BeS (P-3m1, No. 164), -3% equibiaxial strain in (0001), other strain components zero
functional: rVV10
remark: without LO-TO splitting
highest zone-center phonon frequency: 635 cm⁻¹

beta1-Cu3Al (Fm-3m), -1% uniaxial strain along [001]
functional: DFT (r2SCAN)
remark: without LO-TO splitting
highest zone-center phonon frequency: 302 cm⁻¹

ZnAl2Se4 (I-42m, No. 121)
functional: DFT (r2SCAN)
remark: without LO-TO splitting
highest zone-center phonon frequency: 408 cm⁻¹

SrSnSSe (Pmm2, No. 25)
functional: PET-MAD-S 1.6 (machine-learned potential)
remark: without LO-TO splitting
highest zone-center phonon frequency: 208 cm⁻¹

SrHfO3 (R-3), +2% biaxial strain in the (0001) plane
functional: DFT (r2SCAN)
remark: without LO-TO splitting
highest zone-center phonon frequency: 640 cm⁻¹

LaAg4Si2 (I4/mmm, No. 139)
functional: DFT-PBEsol
remark: without LO-TO splitting
highest zone-center phonon frequency: 234 cm⁻¹

InP (P4/nmm, No. 129)
functional: HSE06+D3(BJ)
remark: without LO-TO splitting
highest zone-center phonon frequency: 274 cm⁻¹
experiment: InP (zinc blende (B3), F-43m): highest zone-centre phonon = 306.9 cm⁻¹ (confocal micro-Raman)

Cd2Zn4Se3Te3 (P3m1, No. 156)
functional: Stillinger-Weber (force field)
remark: without LO-TO splitting
highest zone-center phonon frequency: 310 cm⁻¹

Cu2O3 (Fdd2, No. 43)
functional: PET-OMAD-S (machine-learned potential)
remark: without LO-TO splitting
highest zone-center phonon frequency: 617 cm⁻¹

HfTiSn2 (P4/mmm)
functional: optB88-vdW
remark: without LO-TO splitting
highest zone-center phonon frequency: 215 cm⁻¹

Mg2ZnTe3 (Cc)
functional: hybrid DFT (HSE06)
remark: without LO-TO splitting
highest zone-center phonon frequency: 266 cm⁻¹

SrZrP2O8 (C2/m, No. 12), in the SrZrAs2O8 lattice
functional: DFT-PBEsol
remark: without LO-TO splitting
highest zone-center phonon frequency: 1150 cm⁻¹